First-principles data

SrCaMoWO₈ in I4̄, #82 | PBE | ρ_calc: 5.192 g/cm³ | mean NN distance: 1.916 Å | lattice parameter along the a axis: 5.386 Å | cell length c: 11.81 Å | mean W–neighbor distance (4 nearest neighbors): 1.799 Å | mean Mo–neighbor distance (4 nearest neighbors): 1.784 Å
Ba2SrZr3O9 in P-3m1 | PBE | ρ_calc: 5.761 g/cm³ | mean NN distance: 2.279 Å | lattice parameter along the a axis: 5.964 Å | cell length c: 7.299 Å | mean Ba–neighbor distance (12 nearest neighbors): 2.987 Å | mean Sr–neighbor distance (12 nearest neighbors): 2.969 Å
Hf₄Tl₂Sn in Cmmm, #65 | PBEsol | ρ_calc: 13.66 g/cm³ | mean NN distance: 2.847 Å | lattice parameter along the a axis: 5.684 Å | b lattice parameter: 9.845 Å | cell length c: 5.394 Å | mean Tl–neighbor distance (12 nearest neighbors): 3.060 Å
TeSe₃ in Im3̄m, #229 | PBEsol | ρ_calc: 6.309 g/cm³ | mean NN distance: 2.884 Å | lattice parameter along the a axis: 5.768 Å | mean Te–neighbor distance (6 nearest neighbors): 2.884 Å | mean Se–neighbor distance (6 nearest neighbors): 2.884 Å
Ti₂TaNbO₈ in C222, #21 | PBE | ρ_calc: 5.457 g/cm³ | mean NN distance: 2.003 Å | lattice parameter along the a axis: 5.561 Å | b lattice parameter: 9.789 Å | cell length c: 5.563 Å | mean Ta–neighbor distance (6 nearest neighbors): 2.002 Å
Ta2NbW3C5 in P1 | PBEsol | ρ_calc: 14.11 g/cm³ | mean NN distance: 2.123 Å | lattice parameter along the a axis: 5.333 Å | b lattice parameter: 5.372 Å | cell length c: 5.379 Å | mean Nb–neighbor distance (5 nearest neighbors): 2.204 Å
Co₂Ni₄P₃ in Amm2, #38 | PBE | ρ_calc: 7.533 g/cm³ | mean NN distance: 2.231 Å | lattice parameter along the a axis: 3.292 Å | b lattice parameter: 10.25 Å | cell length c: 5.820 Å | mean Ni–neighbor distance (4 nearest neighbors): 2.284 Å
tavorite FeSO₄F in C2/c, #15 | PBEsol (remark: not the ground state) | ρ_calc: 3.363 g/cm³ | mean NN distance: 1.615 Å | lattice parameter along the a axis: 7.355 Å | cell length c: 7.371 Å | β angle of the conventional unit cell: 119.6 ° | mean S–neighbor distance (4 nearest neighbors): 1.483 Å [experiment: a = 7.365, b = 7.09, c = 7.368 Å (2 K, neutron powder diffraction, on the paper's own axes)]
ordered Ta₀.₅Nb₀.₅Se₄ in P422, #89 | PBE | ρ_calc: 6.455 g/cm³ | mean NN distance: 2.601 Å | lattice parameter along the a axis: 5.997 Å | cell length c: 6.479 Å | mean Ta–neighbor distance (8 nearest neighbors): 2.691 Å | mean Nb–neighbor distance (8 nearest neighbors): 2.695 Å
InBN₂ in P4̄m2, #115 | PBEsol | ρ_calc: 6.435 g/cm³ | mean NN distance: 1.776 Å | mean B–neighbor distance (4 nearest neighbors): 1.664 Å | mean In–neighbor distance (4 nearest neighbors): 2.113 Å
MgCdZn₂Si₂O₈ in C2/m, #12 | r2SCAN | ρ_calc: 5.262 g/cm³ | mean NN distance: 1.799 Å | lattice parameter along the a axis: 10.03 Å | b lattice parameter: 5.871 Å | cell length c: 5.868 Å | β angle of the conventional unit cell: 124.4 °
Mg₃I₅Cl in P31m, #157 | r2SCAN+D3(BJ) | ρ_calc: 4.183 g/cm³ | mean NN distance: 2.744 Å | lattice parameter along the a axis: 7.041 Å | cell length c: 6.869 Å | mean I–neighbor distance (3 nearest neighbors): 2.908 Å | mean Cl–neighbor distance (3 nearest neighbors): 2.564 Å
RbNaO6 in I222 | PBE | ρ_calc: 2.542 g/cm³ | mean NN distance: 1.706 Å | lattice parameter along the a axis: 7.152 Å | b lattice parameter: 8.517 Å | cell length c: 8.771 Å | mean Na–neighbor distance (8 nearest neighbors): 2.700 Å
LaScTa₂O₈ in C222, #21 | PBEsol | ρ_calc: 6.314 g/cm³ | mean NN distance: 2.010 Å | lattice parameter along the a axis: 5.570 Å | b lattice parameter: 11.45 Å | cell length c: 5.557 Å | mean Sc–neighbor distance (6 nearest neighbors): 2.256 Å
chalcopyrite AIS | PBE | ρ_calc: 4.720 g/cm³ | mean NN distance: 2.525 Å | lattice parameter along the a axis: 5.926 Å | cell length c: 11.49 Å | mean S–neighbor distance (4 nearest neighbors): 2.541 Å [experiment: density 5 g/cm³ (chalcopyrite, X-ray), a = 5.828, c = 11.19 Å (chalcopyrite, 298 K, low-temperature form)]
Hf₂Zr₄TiNbO₁₆ in Imm2, #44 | PBEsol | ρ_calc: 6.333 g/cm³ | mean NN distance: 2.036 Å | lattice parameter along the a axis: 6.781 Å | b lattice parameter: 6.806 Å | cell length c: 12.71 Å | mean Ti–neighbor distance (6 nearest neighbors): 2.013 Å
Nb₂Pt₂SSe₇ in Pm, #6 | PBE+D3(BJ) | ρ_calc: 7.906 g/cm³ | mean NN distance: 2.502 Å | lattice parameter along the a axis: 6.032 Å | b lattice parameter: 3.543 Å | cell length c: 11.41 Å | β angle of the conventional unit cell: 90.67 °
ordered Hf₀.₅Ti₀.₅O₂ in Pnc2, #30 | PBE | ρ_calc: 6.980 g/cm³ | mean NN distance: 1.924 Å | lattice parameter along the a axis: 5.064 Å | b lattice parameter: 4.772 Å | cell length c: 5.718 Å | mean Hf–neighbor distance (6 nearest neighbors): 2.090 Å [experiment: Hf0.5Ti0.5O2 (Pbcn): density 7.21 g/cm³]
In₃AlGaP₃As₂ in Cm, #8 | PBE | ρ_calc: 4.505 g/cm³ | mean NN distance: 2.465 Å | lattice parameter along the a axis: 13.75 Å | b lattice parameter: 4.144 Å | cell length c: 10.17 Å | β angle of the conventional unit cell: 119.6 °
Cs₂CdCl₃F in I4mm, #107 | PBE | ρ_calc: 3.606 g/cm³ | mean NN distance: 2.681 Å | lattice parameter along the a axis: 5.402 Å | cell length c: 15.89 Å | mean shortest distance from Cl to any other atom: 2.676 Å | mean shortest distance from F to any other atom: 2.192 Å
SnGeSi₄O₁₂ in C2, #5 | PBE | ρ_calc: 3.214 g/cm³ | mean NN distance: 1.666 Å | lattice parameter along the a axis: 14.42 Å | b lattice parameter: 4.979 Å | cell length c: 9.108 Å | β angle of the conventional unit cell: 128.5 °
Ag₃AuHg₄Te₄I₄ in Pm, #6 | PBEsol | ρ_calc: 7.399 g/cm³ | mean NN distance: 2.725 Å | lattice parameter along the a axis: 10.05 Å | b lattice parameter: 4.893 Å | cell length c: 10.68 Å | β angle of the conventional unit cell: 90.75 °
HfTiZr₂O₈ in P1̄, #2 | PBEsol | ρ_calc: 6.182 g/cm³ | mean NN distance: 2.010 Å | lattice parameter along the a axis: 4.790 Å | b lattice parameter: 5.713 Å | cell length c: 5.714 Å | mean Hf–neighbor distance (6 nearest neighbors): 2.070 Å
K4Ag2AsP in Amm2 | PBE | ρ_calc: 3.308 g/cm³ | mean NN distance: 2.945 Å | lattice parameter along the a axis: 6.099 Å | b lattice parameter: 10.04 Å | cell length c: 7.841 Å | mean As–neighbor distance (2 nearest neighbors): 2.564 Å